ScCu₅ in P6/mmm, #191
functional: PBEsol
incompressibility: 137 GPa

V₂GaN MAX phase
functional: r²SCAN+D3(BJ)-ATM
cell volume per atom: 11.4 A^3/atom

KLiCdTe₂ in P3m1, #156
functional: PET-MAD-S 1.6 (machine-learned potential)
GH: 12.32 GPa
E_VRH: 31.59 GPa
elastic stiffness coefficient c11: 44.99 GPa
elastic stiffness coefficient c12: 16.93 GPa
elastic stiffness coefficient c13: 13.99 GPa
elastic stiffness coefficient c33: 38.57 GPa

Ti4ZnInN2 in P-6m2
functional: HSE06
formation enthalpy: -1.14 eV atom⁻¹

CsRb₂As in Fm3̄m, #225
functional: SG4
remark: doubtful
orientationally averaged electronic relative permittivity εr,∞: 7.915
orientationally averaged refractive index in the long-wavelength limit: 2.813

BaLa₂SnO₆ in R3, #146, under uniaxial strain of -3% in the [0001] direction
functional: PET-MAD-S 1.6 (machine-learned potential)
cell volume per atom: 16.6 A^3/atom

Cu₂InScSe₃S in P1, #1
functional: PET-MAD-S 1.6 (machine-learned potential)
formation enthalpy: -0.89 eV atom⁻¹

wurtzite ZnS in P63mc, +4.5% shear strain between [1-100] and [0001]
functional: LDA
remark: without LO-TO splitting
highest phonon wavenumber at q = 0 (without LO–TO splitting): 350 cm^-1
observed: unstrained ZnS (F-43m): highest zone-centre phonon = 277 cm⁻¹ (Raman scattering at room temperature)

Hf6ZnAg5 in Cmm2
functional: PBEsol
lowest Γ-point phonon frequency excluding acoustic modes (imaginary reported as negative): 50.59 cm^-1

Cu₂GeS₃ in Imm2, #44, under uniaxial strain of +1.2% in the [001] direction
functional: LDA
cell volume per atom: 17.5 A^3/atom

SiSe2 in Cc
functional: PBEsol
remark: without LO-TO splitting
highest phonon wavenumber at q = 0 (without LO–TO splitting): 453 cm^-1
observed: SiSe2 (bulk chain structure of edge-sharing tetrahedra, Ibam): highest zone-centre phonon = 515 cm⁻¹ (Raman)

Mn₂N in Pnnm, #58
functional: HSE06
remark: doubtful: it relaxed to a cell whose proportions differ from the given one's by over 8%
magnetic moment: 2.98 Bohr magnetons per atom

CuIn₂ in Fm3̄m, #225
functional: SevenNet-l3i5 (machine-learned potential)
remark: without LO-TO splitting
highest phonon wavenumber at q = 0 (without LO–TO splitting): 133 cm^-1

ZrPt₂Cu in I4/mmm, #139
functional: PBEsol
remark: without LO-TO splitting
highest phonon wavenumber at q = 0 (without LO–TO splitting): 211 cm^-1

W₂CuPd₃ in Pmm2, #25
functional: r²SCAN+SOC
formation enthalpy: 0.09 eV atom⁻¹

AsNO in Cc
functional: PBEsol
remark: without LO-TO splitting
highest phonon wavenumber at q = 0 (without LO–TO splitting): 954 cm^-1

Au2AgSn3In2 in P-4m2
functional: SevenNet-l3i5 (machine-learned potential)
lowest Γ-point phonon frequency excluding acoustic modes (imaginary reported as negative): -36.52 cm^-1

CoInSi in P2₁/m, #11, +3% equibiaxial strain in (010)
functional: PET-OMat-S (machine-learned potential)
E(ε) − E(0): 16.57 meV per atom
avg. in-plane stress (+ = tension): 5.161 GPa

Ba5SrZn2 in I4/mmm
functional: PBEsol
formation enthalpy: -0.07 eV atom⁻¹

SrCdS₂O₈ in P3̄m1, #164
functional: LMBJ
calculated minimum direct energy gap: 7.795 eV

cubic SnTe, +1% equibiaxial strain in (111)
functional: LDA
E(ε) − E(0): 1.441 meV per atom
avg. in-plane stress (+ = tension): 0.750 GPa

CsAcTeSe in R3m, +0.5% uniaxial strain along [11-20]
functional: r2SCAN
E(ε) − E(0): 0.128 meV per atom
σ (uniaxial, tension positive): 0.191 GPa

LiBSe₂ in I4̄2d, #122, at a pressure of 4.5 GPa
functional: SevenNet-0+D3(BJ) (machine-learned potential)
remark: doubtful: it relaxed to a cell whose proportions differ from the given one's by over 8%
cell volume per atom: 15.9 A^3/atom

MnIrPtAl in F-43m
functional: HSE06
lowest Γ-point phonon frequency excluding acoustic modes (imaginary reported as negative): 143.8 cm^-1

PdO₂ in R3̄m, #166, same cell size and shape as NiO₂
functional: HSE06+D3
remark: without LO-TO splitting
highest phonon wavenumber at q = 0 (without LO–TO splitting): 697 cm^-1

Tl₂PbI₄ in C2/m, #12
functional: HSE06
cell volume per atom: 45.1 A^3/atom

Be₂TeO in P4̄m2, #115
functional: HSE06
DOS within ~0.4 eV of EF: 0.076 states/eV per atom

InGaP₂O₈ in C2, #5
functional: HSE06
average of the 4 shortest interatomic distances from the In site: 2.026 Å

Rb₂CdZnBi₂ in P6̄m2, #187
functional: PBEsol
incompressibility: 21 GPa

Al₄CO₄ in Cmc2₁, #36, uniaxial [010] strain of +2%, laterally clamped
functional: r²SCAN+D3(BJ)-ATM
remark: without LO-TO splitting
highest phonon wavenumber at q = 0 (without LO–TO splitting): 908 cm^-1

Ti6WO12 in R-3
functional: PBEsol
remark: without LO-TO splitting
highest phonon wavenumber at q = 0 (without LO–TO splitting): 615 cm^-1

Au₃Cu₅ in Cmmm, #65, at a pressure of 12 GPa
functional: r²SCAN+SOC
DOS within ~0.2 eV of EF: 0.267 states/eV per atom